We ran DFT (PBE) on TaW₃CN₃ (P3m1, no. 156) and found that its mean atomic volume is 11 Å3/atom.
Experiment gives bulk In2O3 (Ia-3) an optical gap of 3.7 eV (roughly, the onset of strong absorption, above a weak onset, at an unstated temperature). We ran HSE06@PBE on the (101̄1) corundum-type indium oxide surface (R3̄c, no. 167) (4.6 Å film) and found that its calculated minimum vertical band gap is 2.373 eV.
We ran DFT (PBE) on the (110) surface of Cs2CaZnBr6 (Fm-3m) (11.8 Å film) and found that its E_surf is 0.2 J m⁻².
When Ga2Al4P3Sb3 (Pm) is calculated with r2SCAN+D3(BJ), the S-wave velocity of the polycrystalline material is 3.190 km s⁻¹ and the θD from the mean sound velocity is 364.5 K.